| compound | symmetry | case | functional | remark | result | measured |
|---|---|---|---|---|---|---|
| Na2PtC2 | P-3m1 | neutral C vacancy, 30-atom cell, from the pure elements | r²SCAN | - | formation energy 4.09 eV | - |
| ordered CoGa₀.₅Al₀.₅(110) surface | P4/mmm, tetragonal | 8.0 Å film | MACE-MPA-0 (machine-learned potential) | - | surface energy 1.76 J/m2 | - |
| AlBNP | P-6m2, hexagonal | silicon substituting for aluminum, 11.1% Si | LDA | - | calculated gap between filled and empty levels 0.000 eV | - |
| rhombohedral GeSe | R3m | sheet, 2 layers | rSCAN | doubtful | electron affinity 3.50 eV | GeSe (Pnma): electron affinity = 4.27 eV (ionisation energy less the band gap) |
| R8 Ge | - | - | r²SCAN | - | density of states within about 0.4 eV of the Fermi level 0.099 states/eV per atom | - |
| IrO2 | P42/mnm | Al substituting for Ir, 1 in 8 | PBEsol | - | lattice constant a 4.474 Å; lattice constant c 3.124 Å; mean distance from the doped site to its 6 nearest neighbours 1.916 Å; change in volume per atom -1.781 % | - |
| InAs | - | (001) slab, about 14 Å thick, with Bi for the outermost As | PBEsol | doubtful | density of states within about 0.2 eV of the Fermi level 0.481 states/eV per atom | - |
| TaW₂Mo(010) surface | Cmm2, orthorhombic | 6.8 Å film | PBEsol | - | mean distance to the nearest neighbour 2.703 Å; distance between the film's outermost nuclei 4.639 Å; shortest distance between two atoms 2.671 Å | - |
| CoAgAl₂(110) surface | P4/mmm, tetragonal | 4.0 Å film | PBEsol | - | density of states within about 0.2 eV of the Fermi level 0.681 states/eV per atom | - |
| MgZn₃Si₄N₈ | P1, triclinic | - | GLLB-SC | - | calculated band gap 5.10 eV | - |
| PtNiAl₂(100) surface | Pmn2₁, orthorhombic | 6.2 Å film | PBEsol | doubtful: it includes the strain energy of another functional's geometry | surface energy 1.86 J/m2 | - |
| ordered InSe₀.₅S₀.₅ | P6₃mc, hexagonal | - | r2SCAN+D3(BJ) | - | hole mass (harmonic mean over directions) 0.268 m_e | - |
| AlHfN2F | P-6m2 | (11-20) surface, 6.6 Å film | PBE | - | ionization energy 4.45 eV | - |
| scheelite-type LuVO₄(001) surface | - | 11.0 Å film | PBEsol | - | electron affinity 4.89 eV | - |
| Lu₄SO₅ | C2, monoclinic | - | MACE-MPA-0+D3(BJ) (machine-learned potential) | - | bulk modulus 124 GPa | - |
| WC-type TaN | - | - | PBEsol | - | density of states within about 0.4 eV of the Fermi level 0.058 states/eV per atom | - |
| Cu₂Cd Laves phase | P6₃/mmc, hexagonal | - | WC | - | density of states within about 0.4 eV of the Fermi level 0.358 states/eV per atom | - |
| Si₃H | - | 2D form, with F for the outermost H | HSE06 | - | ionization energy 7.30 eV | - |
| InAl2GaAs3Sb | Cm | - | PBEsol | - | volume 25.5 Å³/atom | - |
| HfTa₂NbC₄ | Cmmm, orthorhombic | - | MACE-MPA-0 (machine-learned potential) | - | shear modulus (Hill average) 215.1 GPa; Young's modulus (Hill average) 533.7 GPa; Poisson's ratio (Hill average) 0.241 | - |
| quartz (SiO₂) | P3₂21, trigonal | (0001) slab, 9.1 Å film | PBEsol | - | electron affinity 4.69 eV | SiO2 (phase not stated): electron affinity = 0.9 eV |
| NiGe(010) surface | Pmmn, orthorhombic | 5.0 Å film | PBE | - | work function 4.33 eV | - |
| Bi₂Sb₂PO₄Cl | Cm, monoclinic | - | PBE | doubtful: the cell and its end members may not have kept one structure | energy of mixing from Bi4PO4Cl and Sb4PO4Cl in the C2/m structure -27.25 meV/atom | - |
| ordered Al₀.₂₅Ga₀.₇₅P | P-43m, cubic | neutral aluminum-on-phosphorus antisite, 32-atom cell, from the pure elements | PBE | doubtful: it includes the strain energy of another functional's geometry | formation energy 3.70 eV | - |
| PbSi₃C₃Sn | Pm, monoclinic | - | r²SCAN | - | calculated band gap 0.00 eV | - |
| BiIr₂NbS₈ | Pmn2₁, orthorhombic | 2D form, 2 layers | r2SCAN+D3(BJ) | doubtful | ionization energy 5.86 eV | - |
| WS₂ | P6₃/mmc, hexagonal | 2D form, 5 layers | PBE+D3(BJ) | - | ionization energy 5.06 eV | WS2 (R3m): ionisation energy = 5.74 eV (film, 1 layer) |
| Rb₂Pd₃Se₄ | Fddd, orthorhombic | - | r²SCAN | - | lattice constant a 6.402 Å; lattice constant b 11.17 Å; lattice constant c 27.60 Å | a = 11.076 Å (Guinier X-ray powder diffraction, on the paper's own axes) |
| ZrO₂ | P4₂/nmc, tetragonal | fluorine substituting for oxygen, 1 in 16 | SevenNet-l3i5 (machine-learned potential) | - | substitution energy 0.51 eV | - |
| YTeF | P4/nmm | (100) surface, 10.1 Å film | LDA | - | electron affinity 3.70 eV | - |
| In2CuIrSn2 | R-3m | (11-20) surface, 6.7 Å film | LDA | - | surface energy 0.95 J/m2 | - |
| Sb2Te3 | R-3m | sheet, 2 layers | PBE+D3(BJ) | - | cleavage energy 0.49 J/m2 | - |